VMoAs2 (P-3m1), (10-10) surface, 8.6 Å film; PET-OMat-S (machine-learned potential); surface energy 1.12 J/m²
CuPt-ordered GaP0.5As0.5(11-20) surface, 5.9 Å film; HSE06@PBE; calculated smallest direct gap 1.146 eV [observed: GaP0.5As0.5 (alloy, F-43m): smallest direct gap 2.04 eV (polycrystal, 1e+17 carriers per cm³, 300 K, electroreflectance)]
monoclinic Ti2HfMoC4 (P2/m), neutral carbon vacancy (next to 1 Hf, 2 Mo and 3 Ti), 32-atom cell, from the pure elements; MACE-MPA-0 (machine-learned potential); formation energy -0.05 eV
ScBN2 (Pmn21); PBEsol; density 4.022 g/cm³; mean distance to the nearest neighbour 1.651 Å; lattice constant a 2.910 Å; lattice constant b 5.423 Å; lattice constant c 4.384 Å; mean distance from Sc to its 4 nearest neighbours 2.139 Å
α-cristobalite germanium oxide(001) surface (P41212), 10.8 Å film; r²SCAN; electron affinity 5.65 eV
trigonal GaAl5As6 (P3m1), substitutional silicon on the arsenic site (site 4 of 6), 4.17% Si; HSE06; calculated widest gap near the Fermi level 1.607 eV; calculated gap between filled and empty levels 0.000 eV
rhombohedral Ca2Pd3Ge (R-3m), neutral germanium vacancy, 24-atom cell, from the pure elements; r²SCAN; formation energy 2.66 eV
FeNiB2, (010) slab, about 7 Å thick (on the ordered crystal's own axes), with Co for the outermost Fe; r²SCAN; calculated band gap 0.00 eV
hexagonal Sc3NSe3 (P-62m), substitutional carbon on the nitrogen site, 25% C; PBEsol; density of states within about 0.4 eV of the Fermi level 0.173 states/eV per atom
tetragonal Cs4SnPbCl12 (P4/mmm); PET-OMAD-S (machine-learned potential); shear modulus (Hill average) 6.10 GPa; Young's modulus (Hill average) 15.14 GPa; highest zone-centre vibration of the computed cell 297.4 cm⁻¹; energy of mixing from Cs2PbCl6 and Cs2SnCl6 in the Fm-3m structure -0.372 meV/atom; Poisson's ratio (Hill average) 0.241; longitudinal speed of sound in a polycrystal 2.170 km/s
orthorhombic ordered Cs0.5Rb0.5Cl0.75Br0.25 (Pmm2), neutral cesium vacancy (site 2 of 2), under +0.8% of biaxial strain in the (100) plane ({110} on the underlying tetragonal axes), 32-atom cell, from the pure elements; MACE-MPA-0+D3(BJ) (machine-learned potential); formation energy 3.45 eV
In4NP3 (R3m), (11-20) surface, 10.2 Å film; PBE0; calculated band gap 1.76 eV
Li, (0001) film, about 10 Å thick, with Sc for the outermost Li; PW91; density of states within about 0.2 eV of the Fermi level 1.368 states/eV per atom
Mg2Hg (Pnma), (100) surface, 12.2 Å film; LDA; density of states within about 0.2 eV of the Fermi level 0.296 states/eV per atom
RuRh (C2/m), (001) surface, 12.3 Å film; r²SCAN; density of states within about 0.2 eV of the Fermi level 1.310 states/eV per atom
PbSe, sheet; PBEsol; lattice constant a 4.326 Å; mean distance to the nearest neighbour 2.798 Å; height between the outermost atoms 2.856 Å; mean distance from Se to its 5 nearest neighbours 3.008 Å
orthorhombic ScNiSi (Pnma); PBE; volume 15.0 Å³ per atom [observed: volume 14.81 Å³/atom (diffraction)]
TiPdCdZn (Pmm2); PET-MAD-S 1.6 (machine-learned potential); bulk modulus 110 GPa
trigonal TiSnS3Se (P3m1), neutral sulfur vacancy (site 2 of 3), 24-atom cell; r²SCAN; net spin moment of the cell 2 μB; largest spin moment on one atom 0.561 μB
trigonal InGa2P2Sb (P3m1), substitutional lead on the indium site, 1 in 4; r²SCAN (remark: doubtful); density of states within about 0.4 eV of the Fermi level 0.167 states/eV per atom
germanium(001) surface, 14.4 Å film, hydrogen-capped; HSE06; electron affinity 3.65 eV
PdNiSi2, (010) slab, about 11 Å thick (on the ordered crystal's own axes); PBE; density of states within about 0.2 eV of the Fermi level 0.366 states/eV per atom
w-BN (P63mc), (11-20) surface, 11.5 Å film; non-SCC DFTB+LJ (tight binding); surface energy 1.49 J/m²
cubic strontium titanium oxide (Pm-3m), substitutional lead on the strontium site, 1 in 8; RPBE (remark: doubtful: it includes the strain energy of another functional's geometry); substitution energy 4.03 eV